First-principles data

WC predicts that Mg2SeTe (R-3m) (-0.8% biaxial strain in the (0001) plane) has an energy relative to the unstrained cell of 1.008 meV/atom and a mean in-plane stress, positive in tension of -0.879 GPa.
PBEsol gives hexagonal GaLaO₃ (No. 194) a lowest optical phonon at the zone centre (negative if imaginary) of 68.13 cm⁻¹, a mean electronic relative permittivity of 4.506, a long-wavelength refractive index (mean over directions) of 2.123 and a birefringence (extraordinary less ordinary index) of -0.018.
PBEsol+SOC predicts that Ti3RhAl3Sn2 (P-62m) (on the lattice of Sc3RhAl3Sn2) has a density of states within about 0.2 eV of the Fermi level of 1.028 states/eV per atom, a largest spin moment on one atom of 0.349 μB and a largest orbital moment on one atom, in size of 0.008 μB.
HSE06 predicts that tetragonal B₂IrN₂NiY₂ (No. 115) (remark: doubtful: it includes the strain energy of another functional's geometry) has a formation energy of -1.2 eV/atom.
PET-MAD-S 1.6 (machine-learned potential) predicts that MoNb6Pd (I4/mmm) has a bulk modulus of 148 GPa.
PBEsol predicts that orthorhombic AsNbSb₂Ta₂ (No. 38) has a formation energy of -0.2 eV/atom.
GFN1-xTB (tight binding) predicts that Si2CGe (I-42d) (-1.5% biaxial strain in the (001) plane) has an energy relative to the unstrained cell of 4.130 meV/atom and a mean in-plane stress, positive in tension of -2.781 GPa.
PBEsol predicts that orthorhombic Al₄NP₃ (No. 38) (+1.5% biaxial strain in the (001) plane) has an energy relative to the unstrained cell of 2.844 meV/atom and a mean in-plane stress, positive in tension of 1.804 GPa.
HSE06 predicts that tetragonal Ga₂S₂Te (No. 109) (+1.5% uniaxial strain along [100]) has a calculated band gap of 3.0 eV.
HSE06 predicts that Cs2ZnH4 (I4/mmm) has a calculated smallest direct gap of 2.822 eV.
SOGGA gives Sr3PdAs4 (Immm) (+2.4% biaxial strain in the (001) plane) a volume of 27 Å³/atom.
PET-OMat-S (machine-learned potential) gives Zr2PdAl3 (R-3m) a shear modulus (Hill average) of 74.10 GPa, a Young's modulus (Hill average) of 184.3 GPa, an elastic constant C11 of 213.5 GPa, an elastic constant C12 of 54.64 GPa, an elastic constant C13 of 80.06 GPa and an elastic constant C33 of 226.2 GPa.
PBEsol predicts that tetragonal ordered Sr₀.₅Ca₀.₅O (No. 141) (remark: without LO-TO splitting) has a highest zone-center phonon of 348 cm-1.
RS-DDH gives trigonal I₆MgRbSb (No. 149) (at 2 GPa) a calculated band gap of 3.4 eV.
PBEsol gives orthorhombic Pb₄S₃Se₂Sn (No. 44) a volume of 26 Å³/atom.
r2SCAN gives rhombohedral Pb₂Se₄TeZn₃ (No. 160) a hole mass (harmonic mean over directions) of 0.868 m_e.
r2SCAN predicts that cubic CoGaRuTi (No. 216) has a lowest optical phonon at the zone centre (negative if imaginary) of 227.7 cm⁻¹.
PBEsol predicts that tetragonal Br₂Cl₂MgRb₂ (No. 139) has a lowest optical phonon at the zone centre (negative if imaginary) of 47.22 cm⁻¹, a mean electronic relative permittivity of 2.867, a long-wavelength refractive index (mean over directions) of 1.693 and a birefringence (extraordinary less ordinary index) of 0.007.
WC predicts that ScZrTi2Bi2 (I4mm) has a density of states within about 0.2 eV of the Fermi level of 0.872 states/eV per atom.
r2SCAN+D3(BJ) gives 2H-S₂V a calculated band gap of 0.0 eV.
When BaIn2O4 (monoclinic, P21/c) at ambient pressure is measured, the band gap is 2.8 eV (powder, diffuse reflectance). DSH predicts that cubic BaIn₂O₄ (No. 227) (at 3 GPa) has a calculated band gap of 4.4 eV.
DD-PBE0 gives Ag2InGaSe2Te2 (C2) (+3% biaxial strain in the (001) plane) a calculated smallest direct gap of 0.717 eV.
MACE-MPA-0 (machine-learned potential) gives rhombohedral BrRbS₃ (No. 160) a volume of 35 Å³/atom.
PET-MAD-S 1.6 (machine-learned potential) gives orthorhombic Mo₂PtTa (No. 40) (remark: without LO-TO splitting) a highest zone-center phonon of 247 cm-1.
HSE06 gives tetragonal Al₂Ru (No. 139) (-1.5% uniaxial strain along [110]) an energy relative to the unstrained cell of 3.221 meV/atom and a uniaxial stress, positive in tension of -5.083 GPa.
MS2 predicts that hexagonal BaGaPt (No. 194) (remark: doubtful) has a density of states within about 0.2 eV of the Fermi level of 0.664 states/eV per atom.
N12 gives RbYRuH6 (F-43m) (remark: doubtful: the cell is unstable against strain in DFT) an elastic constant C11 of 107.4 GPa, an elastic constant C12 of 32.60 GPa and an elastic constant C44 of -33.27 GPa.
WC gives cubic CuHfMgZn (No. 216) a density of states within about 0.2 eV of the Fermi level of 0.397 states/eV per atom and a mean Fermi velocity of 6.310 10⁵ m/s.
Hartree-Fock predicts that triclinic Cs₂O₅SSe (No. 1) (remark: doubtful: it includes the strain energy of another functional's geometry) has an energy of mixing from Cs2Se2O5 and Cs2S2O5 in the P1 structure of 6.713 meV/atom.
SevenNet-l3i5 (machine-learned potential) gives L21 AlCo₂Fe (-2.4% uniaxial strain along [001]) an energy relative to the unstrained cell of 0.860 meV/atom and a uniaxial stress, positive in tension of -1.075 GPa.
HISS predicts that rhombohedral Cu₃Mg₂P (No. 166) has a density of states within about 0.2 eV of the Fermi level of 0.225 states/eV per atom.
r2SCAN+rVV10 predicts that tetragonal GeMg₂P₄Sn (No. 82) (remark: doubtful: it includes the strain energy of another functional's geometry) has a formation energy of -0.4 eV/atom.